Simulation summary

Crystal  Space group  System  Theory  Remark  Result  experimental value
B₄PAs₂Sb  Pmm2  -  GGA-PBEsol  -  cell volume per atom 14.0 Å³/atom  -
LaPdSb  F4̄3m  -  r2SCAN meta-GGA  -  effective mass of electrons 0.49 m_e  -
ScCdGa  P-6m2  -  vdW-DF2  -  ΔHf -0.22 eV/atom  -
L10 AuCu  -  -  N12  -  average DOS within approximately ±0.2 eV of the Fermi level 0.281 states/eV per atom; average Fermi velocity 9.831 10⁵ m/s  -
RbPt₂Se₃  R3̄m  -  r2SCAN meta-GGA  -  a-axis length 7.431 angstrom; lattice parameter c 20.44 angstrom; ρ 7.265 g cm⁻³; mean nearest-neighbour (NN) spacing 2.633 angstrom  -
6H-SiC  P63mc  +1% biaxial strain in the (11-20) plane  GGA-PBEsol  -  E_strain 3.491 meV atom⁻¹; mean biaxial stress (tension positive) 5.342 GPa  -
AlIn₂N₃  Imm2  -  r2SCAN meta-GGA  -  ρ 6.045 g cm⁻³; mean nearest-neighbour (NN) spacing 1.981 angstrom; a-axis length 3.360 angstrom; unit-cell parameter b 10.17 angstrom; lattice parameter c 4.800 angstrom; mean bond length between the In site and its 4 nearest neighbours 2.158 angstrom  -
NiAgIn₄  P4/mmm  under 1.5 GPa  HSE06 hybrid DFT  without LO-TO splitting  ω_max(Γ) 190 cm-1  -
Cs₂RbInI₄  P2/m  -  mBEEF  doubtful  effective mass of electrons 0.69 m_e  -
Heusler MgYZn₂  -  -  SCAN  -  cell volume per atom 19.4 Å³/atom  -
ordered Mg₀.₂₅Cd₀.₇₅Te  R3m  -  r2SCAN meta-GGA  -  ΔHf -0.69 eV/atom  -
Tl₂SeI₄  I4/mmm  -  LDA (VWN)  -  effective mass of electrons 0.43 m_e  -
Mg2LiInS4  I-42m  -  HSE06 hybrid DFT  -  calculated bandgap 3.84 eV  -
HBr phase III  Cmc21  at 1 GPa  HSE06+D3  -  lowest ω_opt(Γ) (< 0 if imaginary) 48.57 cm-1  -
Au₃AgBi₂  I4/mmm  -  optB88-vdW  -  ΔHf 0.12 eV/atom  -
PtGe₂  Pnnm  -2% (001) biaxial strain  r2SCAN meta-GGA  -  cell volume per atom 17.7 Å³/atom  unstrained PtGe2 (Pnnm): volume = 17.39 Å³/atom (diffraction)
HfZr2In9  Fmmm  -  GGA-PBEsol  -  average DOS within approximately ±0.4 eV of the Fermi level 0.378 states/eV per atom; Voigt–Reuss–Hill shear modulus 55.39 GPa; VRH Young's modulus 137.5 GPa; highest phonon frequency at q = 0 for the cell used in the calculation 196.0 cm-1; mixing enthalpy with respect to I4/mmm ZrIn₃ and I4/mmm HfIn₃ -0.382 meV atom⁻¹; Poisson's ratio (Voigt–Reuss–Hill average) 0.241  -
2H-Si₀.₅Ge₀.₅  -  -  Tersoff (force field)  -  cell volume per atom 21.3 Å³/atom  -
BaSI  C2/m  -  PBEsol+D3  -  cell volume per atom 34.1 Å³/atom  -
Rb₃BAs₂  C2/c  under 1.5 GPa  PET-MAD-S 1.6 (machine-learned potential)  -  lowest ω_opt(Γ) (< 0 if imaginary) 48.83 cm-1  -
Fr₂CuAgO₄  Amm2  +3% [100] uniaxial strain, lateral dimensions fixed  revTPSS  -  calculated lowest direct bandgap 1.373 eV  -
B₂AsN  P4̄m2  -  rev-vdW-DF2  -  lowest ω_opt(Γ) (< 0 if imaginary) 315.4 cm-1  -
RuZn₂Ge  P6₃/mmc  -  OFR2  -  average DOS within approximately ±0.2 eV of the Fermi level 0.494 states/eV per atom  -
IrSb  P6₃/mmc  +1.2% strain applied along the [11̄00] axis  GGA-PBEsol  -  cell volume per atom 19.4 Å³/atom  -